Pb₇SSe₃Te₃ (space group No. 8) | GGA-PBEsol (remark: doubtful: the gap is so narrow that the bands may be inverted) | electron effective mass 0.13 electron masses
calcium strontium hafnium oxide (CaSrHf₂O₆) (space group No. 123) | r²SCAN (remark: doubtful) | hole mass (harmonic mean over directions) 1.256 m_e
sodium lithium sulfide (Na₃LiS₄) (space group No. 164), (0001) plane strained biaxially by -1.2% | DFT-LDA | volume 18.8 Å³ per atom
cobalt(II) aluminate spinel | GGA-PBE | largest spin moment on one atom 2.534 μB; vs measured: ordered moment 2.4 μB (spinel, powder, for Co, 1.6 K, zero-field 59Co NMR with measured hyperfine coupling)
rhombohedral AlBiO₃ (space group No. 161) | PW91 | hole mass (harmonic mean over directions) 1.542 m_e
AuBr (aurous bromide) (space group No. 225) | r²SCAN+D3(BJ) | density of states within about 0.2 eV of the Fermi level 0.276 states/eV per atom | mean Fermi velocity 4.071 10⁵ m/s
praseodymium nickel germanide (PrNi₁₀Ge₂) (space group No. 129) | GGA-PBE | volume 12.8 Å³ per atom
thallium aluminum hydride (TlAlH₄) (space group No. 140), (001) plane strained biaxially by +4.5% | GGA-PBE | electron effective mass 0.30 electron masses
magnesium zinc phosphide (MgZn₅P) (space group No. 123), in the MgPd₅P lattice | GGA-PBE | density of states within about 0.2 eV of the Fermi level 0.291 states/eV per atom
intermetallic Pt₂CuAl₆ (space group No. 139), (001) biaxial strain, ε∥ = +1.5%, ε⊥ = 0 | GGA-PBE | mean distance to the nearest neighbour 2.570 Å | shortest distance from Cu to its first shell of neighbours 2.554 Å | longest distance from Cu to its first shell of neighbours 2.554 Å
Mo2S3Se (space group P-3m1), P-3m1 order with 5% unlike pairs | r²SCAN+rVV10 (remark: doubtful: it includes the strain energy of another functional's geometry) | energy relative to the P3m1 order 0.952 meV/atom
Ge₂SSe (space group No. 166) | GGA-PBEsol | shear modulus (Hill average) 49.36 GPa | Young's modulus (Hill average) 119.1 GPa | elastic constant C11 129.9 GPa | elastic constant C12 26.74 GPa | elastic constant C13 46.68 GPa | elastic constant C33 108.2 GPa
cubic lead(II) titanate, Pmmm initial structure | r²SCAN | theoretical smallest direct gap 1.907 eV
hafnium tantalum selenide (HfTaSe₄), 2D form, -2% in-plane uniaxial strain perpendicular to the shortest lattice vector | GGA-PBE | transverse strain in the plane 0.402 %
intermetallic Na₂PbSn (space group No. 194) | GGA-PBEsol (remark: without LO-TO splitting) | highest zone-center phonon 174 cm⁻¹
aluminum sulfide (Al₃S₄) (space group No. 227), sheared by +1.12% between the [001] and [110] axes | PET-MAD-S 1.6 (machine-learned potential) | energy relative to the unstrained cell 0.331 meV/atom | shear stress 0.514 GPa
LiMnO2 (space group Fddd) | PET-OMat-S (machine-learned potential) | volume 9.7 Å³ per atom; vs measured: LiMnO2 (Pmmn): volume 9.17 Å³/atom (diffraction)
hexagonal diamond elemental silicon, (0001) plane strained biaxially by -2.25% | r²SCAN | volume 19.4 Å³ per atom; vs measured: unstrained Si (Fd-3m): volume 20.02 Å³/atom (diffraction)
Rh3Ni2B4 (space group P63/mmc) | GGA-PBE | volume 10.1 Å³ per atom
CdS (space group P63/mmc), -1% uniaxial strain along [11-20] | GGA-PBEsol | mean transverse strain 0.359 %
TaNbAsP (space group Imm2), +1.6% biaxial strain in the (001) plane | PET-OMAD-S (machine-learned potential) | volume 16.6 Å³ per atom
Pd (space group Fm-3m), at 20 GPa | GGA-PBE | lattice constant a 3.822 Å | density 12.66 g/cm³ | mean distance to the nearest neighbour 2.703 Å | shortest distance from Pd to its first shell of neighbours 2.703 Å | longest distance from Pd to its first shell of neighbours 2.703 Å | change in volume -8.757 %; vs measured: Pd (Fm-3m) at ambient pressure: a = 3.891 Å, density 12.03 g/cm³ (293 K)
ScGaAl2N4 (space group P2/m) | GGA-PBEsol | volume 9.3 Å³ per atom
thallium calcium fluoride (TlCaF₃) (space group No. 221), in the CsCaF₃ lattice | PET-OMat-S (machine-learned potential) (remark: without LO-TO splitting) | highest zone-center phonon 339 cm⁻¹